1. MoVSe2Te2 (P3m1): r²SCAN+rVV10 (remark: doubtful: it includes the strain energy of another functional's geometry) formation energy per atom -0.56 eV per atom
2. GaHf2NbO8 (I-4): TPSS (remark: doubtful: it includes the strain energy of another functional's geometry) formation energy per atom -2.92 eV per atom
3. Co6FeMnSi8 (R3): SevenNet-l3i5 (machine-learned potential) formation energy per atom -0.59 eV per atom
4. tetragonal WSi2 (I4/mmm), -3.6% uniaxial strain along [001]: DFT (LDA) (remark: without LO-TO splitting) highest optical phonon frequency at Γ 508 cm-1; vs expt.: WSi2 (I4/mmm): highest zone-centre phonon 450 cm⁻¹ (film, Raman scattering)
5. Pt3IrGdAs6 (C2/c): PBE+U a 8.606 Å, lattice constant b 8.478 Å, length of lattice vector c 11.97 Å, lattice angle β of the conventional cell 91.40 degrees
6. MoO3 (Cmcm): rev-vdW-DF2 density 4.697 g/cm^3, avg. NN distance r_NN 1.802 Å, a 3.768 Å, lattice constant b 14.42 Å, length of lattice vector c 3.747 Å, minimum pair distance r_min around Mo sites 1.679 Å; vs expt.: MoO3 (orthorhombic, Pnma): density 4.69 g/cm³
7. CuCdZnO3 (P4mm): r²SCAN+rVV10 density 6.408 g/cm^3, avg. NN distance r_NN 2.029 Å, a 3.927 Å, length of lattice vector c 9.723 Å, average nearest-neighbor distance at the 4-coordinate Cu site 1.984 Å
8. Sn2HfPb3O9 (P4/mmm): DFT (r2SCAN) (remark: doubtful: it includes the strain energy of another functional's geometry) formation energy per atom -2.04 eV per atom
9. AlYN2 (P3m1): DFT (r2SCAN) (remark: doubtful: it includes the strain energy of another functional's geometry) formation energy per atom -1.41 eV per atom
10. Ruddlesden-Popper TiSr2O4, +2% biaxial strain in the (110) plane, other dimensions held: PW91 (remark: doubtful) directionally averaged hole effective mass (harmonic mean) 1.545 m_0
11. SnZrO3 (Pm-3m), on the lattice of PbZrO3: hybrid DFT (HSE06) calculated electronic band gap 2.69 eV
12. ordered In0.5Al0.5N (P3m1), +2% biaxial strain in the (11-20) plane, other dimensions held: PET-OMat-S (machine-learned potential) E(ε) − E(0) 11.64 meV per atom, mean biaxial stress (tension positive) 6.765 GPa
13. ordered Ba0.5Sr0.5TiO3 (Amm2), on the lattice of BaSrZr2O6: HSEsol calculated smallest direct gap 4.252 eV; vs expt.: Ba0.5Sr0.5TiO3 (alloy, Pm-3m): smallest direct gap 3.96 eV (film, optical transmittance)
14. ordered In0.5Ga0.5P0.5As0.5 (P-4m2), +1.5% biaxial strain in the (001) plane: LAK average volume per atom 25.7 Å3/atom
15. B11 TiAg (P4/nmm): DFT (r2SCAN) average volume per atom 17.1 Å3/atom; vs expt.: TiAg (P4/mmm): volume 17.17 Å³/atom (diffraction)
16. CrNa2O3 (Fddd): PBE+U a 6.417 Å, lattice constant b 8.965 Å, length of lattice vector c 18.14 Å
17. CsCl-type RbI, +2% biaxial strain in the (001) plane, other dimensions held: DFT (r2SCAN) E(ε) − E(0) 3.088 meV per atom, mean biaxial stress (tension positive) 0.641 GPa
18. FeLiC2O6 (R32): PBE+D2 (remark: doubtful: it includes the strain energy of another functional's geometry) formation energy per atom -1.47 eV per atom
19. MoSi3C4 (Cm), -2% uniaxial strain along [001]: DFT (PBE) a 20.88 Å, lattice constant b 3.169 Å, length of lattice vector c 5.414 Å, density 4.272 g/cm^3, avg. NN distance r_NN 1.906 Å, minimum distance from C to its nearest neighbors 1.856 Å
20. Rh6B2Sn5 (P-62m), -0.8% uniaxial strain along [11-20]: DFT (PBEsol) average volume per atom 15.9 Å3/atom; vs expt.: unstrained Rh6B2Sn5 (P-62m): volume 15.92 Å³/atom (diffraction)
21. Zr2HfBa3O9 (P4/mmm): DFT (PBE) calculated electronic band gap 3.18 eV
22. V4Ho9Ge (P63/mmc): DFT (PBE) formation energy per atom 0.06 eV per atom
23. Al2GaAs3 (P3m1), +2.4% biaxial strain in the (0001) plane, other dimensions held: DFT (PBE) E(ε) − E(0) 13.12 meV per atom, mean biaxial stress (tension positive) 3.521 GPa
24. ordered CuS0.5Te0.5 (Cm), on the lattice of Mn2STe: DFT (LDA) DOS within ~0.4 eV of E_F 0.766 states/eV per atom